{"formula": "AlB2-type zirconium boride", "sg": "P6/mmm", "experimental value": "volume = 10.18 Å³/atom (diffraction)", "xc": "LDA", "V/N [A^3/atom]": 9.9}
{"formula": "monoclinic Ag2 La2 O5", "sg": "C2/m", "xc": "rev-vdW-DF2", "N(E) within ~0.2 eV of EF [states/eV per atom]": 0.282}
{"formula": "3C-carborundum", "sg": "F-43m", "experimental value": "band gap = 2.3 eV (3C, indirect)", "xc": "HISS+SOC", "calculated band gap [eV]": 2.74}
{"formula": "orthorhombic Ba1 Ca1 Fe1 O5 Sr1", "sg": "Imm2", "xc": "HSE06", "remark": "doubtful: the cell isn't fully relaxed", "V/N [A^3/atom]": 14.0}
{"formula": "hexagonal Ge1 Ti1", "sg": "P63/mmc", "xc": "rSCAN", "N(E) within ~0.2 eV of EF [states/eV per atom]": 0.280, "mean magnitude of the group velocity on the Fermi surface [10⁵ m/s]": 3.484}
{"formula": "ZrNiCuAl", "sg": "P63mc", "xc": "PBEsol", "elastic stiffness c33 [GPa]": 255.7, "elastic stiffness c44 [GPa]": 60.04, "νH": 0.301, "longitudinal acoustic velocity (polycrystalline average) [km/s]": 5.980, "shear sound speed (polycrystalline) [km/s]": 3.192, "θD from elastic constants [K]": 434.0}
{"formula": "orthorhombic N3 Sc1 Ti2", "sg": "Immm", "xc": "PBEsol", "V/N [A^3/atom]": 9.8}
{"formula": "trigonal C3 Ta3 V1 W2", "sg": "P3m1", "xc": "TM", "N(E) within ~0.2 eV of EF [states/eV per atom]": 0.404}
{"formula": "monoclinic Ga4 S2 Se1 Te1", "sg": "Cm", "case": "+2% biaxial strain in the (100) plane", "xc": "vdW-DF-C09", "V/N [A^3/atom]": 25.4}
{"formula": "orthorhombic Co1 Cu1 Ru1 W1", "sg": "Pmmm", "xc": "PET-OMat-S (machine-learned potential)", "remark": "without LO-TO splitting", "highest phonon wavenumber at q = 0 (without LO–TO splitting) [cm^-1]": 254}
{"formula": "FrSr2F5", "sg": "I4/mmm", "xc": "r²SCAN", "remark": "doubtful", "directionally averaged hole effective mass (harmonic mean) [m_0]": 3.496}
{"formula": "trigonal Ca1 Ge2 In2", "sg": "P-3m1", "xc": "PBEsol", "remark": "without LO-TO splitting", "highest phonon wavenumber at q = 0 (without LO–TO splitting) [cm^-1]": 189}